Computed values

compound; symmetry; case; theory; result; lab value
AlB4N5; R3m; -; DD-PBE0; calculated lowest direct bandgap 5.909 eV; -
Sr2ScNbO6; Fm-3m; -; DFT-r2SCAN; calculated lowest direct bandgap 3.259 eV; -
GaAl3N4; C2/m; at 12 gigapascals; DFT (LDA); calculated lowest direct bandgap 3.655 eV; Al0.75Ga0.25N (alloy, wurtzite, P63mc): band gap 5.25 eV (film, 300 K, deep-UV photoluminescence)
Sr2HfO3F2; P4/nmm; -; HLE17; calculated lowest direct bandgap 5.376 eV; -
OBr2; I41/amd; -; HSE06+D3(BJ); calculated lowest direct bandgap 1.947 eV; -
AlB2N3; Imm2; -; revTPSS; calculated lowest direct bandgap 3.267 eV; -
wurtzite InP; P63mc; +3% shear strain between [11-20] and [0001]; r²SCAN+D3(BJ); calculated lowest direct bandgap 1.129 eV; InP (P63mc): band gap 1.42 eV (nanostructure, 300 K, photoluminescence)
ZnZrF6; R-3; -1.6% uniaxial deformation along [0001]; HLE16; calculated lowest direct bandgap 6.949 eV; -
Pb3SiO8; Cmmm; constrained to the Sn3SiO8 lattice; DFT-PBEsol; calculated lowest direct bandgap 0.162 eV; -
SnSeS; P2/m; -; r²SCAN+SOC; calculated lowest direct bandgap 1.303 eV; -
HgZn3S2Se2; Pm; -; HISS; calculated lowest direct bandgap 2.315 eV; -
Se; P21; -; HISS; calculated lowest direct bandgap 1.433 eV; Se (P3221): smallest direct gap 1.95 eV (at an unstated temperature)
Ni2GeO6; C2/m; constrained to the Pd2GeO6 lattice; ωB97X; calculated lowest direct bandgap 6.839 eV; -
Cs2HfCl4Br2; C2/m; +1% (100) biaxial strain; M11; calculated lowest direct bandgap 10.26 eV; -
InSbS3; Pmn21; -; DFT (LDA); calculated lowest direct bandgap 0.757 eV; -
MgO; Fm-3m; +1.2% (110) biaxial strain; DFT-PBEsol; calculated lowest direct bandgap 4.427 eV; unstrained MgO (magnesia, Fm-3m): band gap 7.8 eV
HfZr2SiO8; I-42m; at 15 GPa; CAM-B3LYP; calculated lowest direct bandgap 9.659 eV; -
AgBiF4; I41/amd; (001)-plane biaxial strain: +2.4%, cell clamped out of plane; DFT-HSE06; "calculated lowest direct bandgap 5.111 eV; E_strained − E_unstrained 8.326 meV atom⁻¹; average of the two in-plane principal stresses (tension taken as positive) 3.380 GPa"; -
chalcopyrite MgSiN2; -; +3% uniaxial deformation along [110]; DFT-HSE06; calculated lowest direct bandgap 4.975 eV; MgSiN2 (Pna21): smallest direct gap 6.35 eV (film, optical transmittance)
Ga5As4Sb; R3m; -; DFT-HSE06; calculated lowest direct bandgap 0.410 eV; -
Fr6H2BrCl3; Cm; -; HISS; calculated lowest direct bandgap 4.024 eV; -
Mg4ZnO5; R-3m; +0.8% (0001) biaxial strain; DFT-HSE06; calculated lowest direct bandgap 5.239 eV; -
chalcopyrite AgGaTe2; -; -0.75% uniaxial deformation along [110]; DD-RSH-CAM; calculated lowest direct bandgap 1.360 eV; unstrained AgGaTe2 (I-42d): band gap 1.32 eV
scheelite-type YVO4; I41/a; -1% uniaxial strain along [001]; DFT-HSE06; calculated lowest direct bandgap 4.391 eV; unstrained YVO4 (I41/amd): band gap 3.7 eV (phosphor host, Eu activated)
Zr3S3Se2Te; Cm; +1.5% (001) biaxial strain; r²SCAN+D3(BJ)-ATM; calculated lowest direct bandgap 0.644 eV; -
Mo3S2Se3Te; Cm; -; r²SCAN0; calculated lowest direct bandgap 2.516 eV; -
zinc-blende BP; F-43m; -; TM; calculated lowest direct bandgap 3.496 eV; BP (F-43m): smallest direct gap 4.25 eV (film, photo- and electroreflectance)
Sb2SnSe5; P1; -1.6% (001) biaxial strain; HSE06+D3(BJ); calculated lowest direct bandgap 2.221 eV; -
LiCuHfBr6; R3; -; HSE06+D3(BJ); calculated lowest direct bandgap 3.558 eV; -
AlVO4; Cmcm; constrained to the ScVO4 lattice; DFT-HSE06; calculated lowest direct bandgap 4.358 eV; -
In3Ga4P4As3; R3m; constrained to the In3Al4P4As3 lattice; DFT-HSE06; calculated lowest direct bandgap 0.782 eV; -
TaBiO5; C2/c; -; DFT-HSE06; calculated lowest direct bandgap 2.702 eV; -